hexagonal tantalum digermanide (TaGe2) (P6222) was studied in DFT-PBEsol, where its DOS within ~0.2 eV of EF equals 0.368 states/eV per atom. Within DFT-PBEsol, a (100)-oriented tetragonal CaO4Sr surface (I422) (7.3 Å film) is found to have an average nearest-neighbour interatomic distance of 1.811 Å, a distance between the top and bottom atomic planes of the slab of 5.563 Å and a shortest interatomic contact of 1.487 Å. A sheet of SSc4Se2Te3 was studied in PET-OMAD-S (machine-learned potential), where its ΔE_mix vs. isostructural 2D Sc2SeTe2 and 2D Sc2SeS2 equals 28.12 meV per atom. Within DFT-r2SCAN, a substitutional sodium impurity at the potassium site (Na_K) in tetragonal KLaO6Ti2 (P4/mmm) (1 in 4) is found to have a calculated largest energy gap near the Fermi level of 2.306 eV and a calculated electronic gap between occupied and empty levels of 2.306 eV. a (11-20)-oriented rhombohedral AsCdGeP surface (R3m) (10.2 Å film) was studied in DFT-r2SCAN, where its electron affinity χ equals 4.8 eV. Within DFT-PBE, a (100)-oriented orthorhombic GePt2Si surface (Pmn21) (7.3 Å film) is found to have an electron work function of 4.7 eV. Within PET-OMAD-S (machine-learned potential), orthorhombic CGe4Si4Sn (Imm2) (remark: without LO-TO splitting) is found to have an ω_max(Γ) of 518 cm-1. Within DFT-r2SCAN, a (010)-oriented monoclinic B4N3P surface (Cm) (5.5 Å film) (remark: doubtful: the cells may differ in a second way, such as a distortion that only some of them made, so their differences needn't come from the stated change) is found to have an E_surf of 0.1 J/m^2. The (001) surface of YInN2 (I41/amd) (11.6 Å film) was studied in DFT-PBEsol, where its E_surf equals 1.1 J/m^2. AgCuAs2S2 (Pmn21) was studied in PET-OMat-S (machine-learned potential), where its lowest Γ-point phonon frequency excluding acoustic modes (imaginary reported as negative) equals 19.52 cm-1. Within DFT-PBEsol, a sheet of PbBr2 is found to have an IP of 6.8 eV. a (100)-oriented monoclinic InN5Sc4 surface (C2/m) (13.8 Å film) was studied in DFT-PBE, where its electron work function equals 3.4 eV. Within PET-OMat-S (machine-learned potential), the (001) surface of alpha-MoSi2 (I4/mmm) (15.6 Å film) is found to have an E_surf of 2.1 J/m^2. monoclinic HfO8SiTi2 (Pm) was studied in DFT-r2SCAN, where its formation enthalpy equals -3.2 eV atom⁻¹. The neutral cobalt vacancy (V_Co) in trigonal Al2Co (P-3m1) (27-atom cell) was studied in DFT-PBEsol, where its mean outward relaxation of the nearest neighbours around the defect equals -0.071 Å and its largest host-atom relaxation distance equals 0.082 Å. Ge3N4 (P31c) was studied in DFT (LDA) (remark: doubtful), where its hole eff. mass (directional harmonic avg.) equals 1.353 m_0. Within MACE-MPA-0+D3(BJ) (machine-learned potential), a sheet of monoclinic Ga4S2SeTe (Cm) (1 layer) is found to have a formation enthalpy of -0.5 eV atom⁻¹. Within r2SCAN+D4, rhombohedral AsB12P (R3m) is found to have a volume of 9 Å³ per atom. Within DFT-PBE, the neutral sulfur vacancy (V_S) (site 2 of 4) in trigonal HgSSeZn (P3m1) (48-atom cell, from the pure elements) (remark: doubtful) is found to have a defect formation energy of 1.1 eV. orthorhombic silver(I) tetrafluoroborate (AgBF4) (Cmcm) was studied in DFT-PBEsol, where its crystal density equals 3.991 g/cm³, its average nearest-neighbour interatomic distance equals 1.589 Å, its unit-cell parameter a equals 7.033 Å, its b equals 6.359 Å, its lattice constant c equals 7.244 Å and its mean interatomic distance between silver and its 8 nearest neighbouring atoms equals 2.560 Å. Within DFT-PBE, a substitutional phosphorus impurity at the sulfur site (P_S) (site 5 of 6) in monoclinic MoS6Se2W3 (Pm) (1 in 12) (remark: doubtful: it includes the strain energy of another functional's geometry) is found to have a substitution energy E_sub of 1.5 eV. C substituting for N (next to 1 Nb and 3 Ti) in NbTiN2 (P3m1) (12.5% C) was studied in DFT-PBEsol, where its DOS within ~0.4 eV of EF equals 0.642 states/eV per atom. Within HSE06@PBE, a sheet of orthorhombic germanium monosulfide (2 layers) is found to have a calculated bandgap energy of 2.0 eV. Experimentally, GeS (Pnma) has a band gap of 1.6 eV (nanostructure, 60 layers, absorption edge). Within DFT-r2SCAN, triclinic CGeSi4 (P-1) is found to have a volume of 17 Å³ per atom. Within optB88-vdW, a sheet of 1T-hafnium disulphide (2 layers) is found to have a cleavage energy of 0.4 J/m^2. Within PET-MAD-S 1.6 (machine-learned potential), the (111) surface of MoIr3 (Pm-3m) (11.1 Å film) is found to have an E_surf of 2.6 J/m^2. The (0001) surface of hexagonal potassium phosphide (K3P) (P63/mmc) (4.9 Å film) was studied in PBE0@PBE, where its calculated bandgap energy equals 1.5 eV. Within DFT-PBEsol, a (001) film of AgZr2 (about 12 Å thick, with Ti for the outermost Zr) (remark: doubtful) is found to have a DOS within ~0.2 eV of EF of 0.824 states/eV per atom and a near-EF spin polarization of 27.47 %. a (10-10)-oriented wurtzite indium(III) antimonide surface (P63mc) (15.9 Å film) was studied in PBEsol+D3 (remark: doubtful: it includes the strain energy of another functional's geometry), where its E_surf equals 0.5 J/m^2. A substitutional indium impurity at the silicon site (In_Si) in a sheet of silicon ditelluride (SiTe2) (25% In) was studied in DFT-PBE, where its DOS within ~0.4 eV of EF equals 0.458 states/eV per atom. The neutral oxygen vacancy (V_O) (next to 1 Ga and 3 In) in hexagonal AlGaIn2O6 (P-6m2) (30-atom cell) was studied in DFT-PBEsol, where its mean outward relaxation of the nearest neighbours around the defect equals -0.032 Å and its largest host-atom relaxation distance equals 0.154 Å. Within DFT-PBE, F substituting for O in Li2PdO2 (Immm) (1 in 18) is found to have a unit-cell parameter a of 3.029 Å, a b of 3.789 Å, a lattice constant c of 9.353 Å, an average distance from the dopant site to its 6 nearest neighbors of 2.103 Å and a relative change in mean atomic volume of 1.018 %.